* Eu3Fe5O12 [Ia-3d]: PBE+U incompressibility 132 GPa [experiment: bulk modulus = 155 GPa (garnet, single crystal, 298 K, from single-crystal stiffnesses)]
* C15 HfV2 [Fd-3m]: HSE06+D3 incompressibility 138 GPa [experiment: bulk modulus = 117 GPa (sound velocity)]
* tetraindium triselenide [No. 58]: BEEF-vdW enthalpy of formation -0.45 eV/atom
* L12 CoPt3: B3LYP enthalpy of formation -0.28 eV/atom
* rocksalt sodium bromide [No. 225]: SCAN unit cell dimension a 5.910 angstrom [experiment: a = 5.973 Å (299 K, X-ray diffraction)]
* Nowotny–Juza lithium zinc nitride: DFT (PBE) enthalpy of formation -0.26 eV/atom [experiment: formation enthalpy = -0.475 eV/atom (powder, high-temperature oxide melt drop solution calorimetry)]
* CuLa3O2S3 [No. 62]: DFT-LDA unit cell dimension a 13.771 angstrom, cell parameter along the b axis 3.861 angstrom, c 12.267 angstrom [experiment: a = 14.032, b = 3.934, c = 12.521 Å (diffraction, on the paper's own axes)]
* bcc sodium: optB88-vdW cell volume per atom 36.0 A^3/atom [experiment: volume = 39.49 Å³/atom (293 K, diffraction)]
* α-beryllium chloride [No. 72]: RPBE (remark: it relaxed far from the starting structure) unit cell dimension a 6.526 angstrom, cell parameter along the b axis 11.830 angstrom, c 5.312 angstrom [experiment: a = 5.285, b = 9.807, c = 5.227 Å (diffraction, on the paper's own axes)]
* rhombohedral cesium germanium bromide: DFT (PBE) enthalpy of formation -1.14 eV/atom
* Cu2Y [No. 74]: B3LYP cell volume per atom 19.2 A^3/atom [experiment: volume = 18.07 Å³/atom (diffraction)]
* ClO3PbV [No. 62]: revTPSS unit cell dimension a 10.138 angstrom, cell parameter along the b axis 5.279 angstrom, c 7.137 angstrom [experiment: a = 10.03, b = 5.273, c = 7.173 Å (295 K, powder X-ray diffraction, on the paper's own axes)]
* B2 TiRu [Pm-3m]: OFR2 cell volume per atom 14.2 A^3/atom [experiment: volume = 14.47 Å³/atom (diffraction)]
* monoclinic CuMnO2: r2SCAN+D4 enthalpy of formation -1.56 eV/atom
* rubidium carbonate [No. 14]: B3LYP calculated bandgap 5.07 eV
* double perovskite cesium sodium iron chloride [No. 225]: AM05 unit cell dimension a 10.431 angstrom [experiment: a = 10.278 Å (30 K, neutron powder diffraction)]
* yellow-phase cesium tin iodide, cell and ions relaxed in r2SCAN+rVV10: an optimally tuned hybrid with spin-orbit coupling calculated direct gap E_g^dir 3.39 eV
* CInZr2 MAX phase [No. 194]: rev-vdW-DF2 enthalpy of formation -0.77 eV/atom
* BaO5Y2Zn [No. 62]: r2SCAN meta-GGA electronic dielectric constant 4.20
* AuBe5-type Ni5Zr [No. 216]: HSE06 hybrid DFT Zr spin magnetic moment m_s 0.29 μ_B, Ni spin magnetic moment m_s 1.04 μ_B
* Co2Al5 [P63/mmc]: DFT-LDA longitudinal acoustic velocity (v_L) 7.67 km s⁻¹, transverse acoustic velocity 4.53 km s⁻¹, T_Debye 634 K [experiment: Debye temperature = 601 K (single crystal, calorimetric, relaxation calorimetry)]
* wurtzite zinc oxide: BEEF-vdW shear modulus of a randomly oriented polycrystal 42.8 GPa, isotropic Young's modulus 115 GPa, ν_iso 0.344, elastic stiffness c11 185 GPa, elastic stiffness c12 100 GPa, elastic stiffness c13 86.0 GPa [experiment: shear modulus = 45.5 GPa (298 K, isotropic average from single-crystal elastic constants), Young's modulus = 120 GPa (303 K), Poisson's ratio = 0.345 (isotropic average of measured elastic constants), C11 = 207 GPa (hexagonal, single crystal, 293 K, ultrasonic), C12 = 121.1 GPa (zincite, single crystal, 298 K), C13 = 105.1 GPa (single crystal, 300 K)]
* I5LaO16V [No. 14], structure relaxed at the r²SCAN level: HSE06 hybrid DFT calculated bandgap 3.61 eV
* pyrite FeS2 [Pa-3]: revTPSS net magnetic moment μ 0.00 μB/atom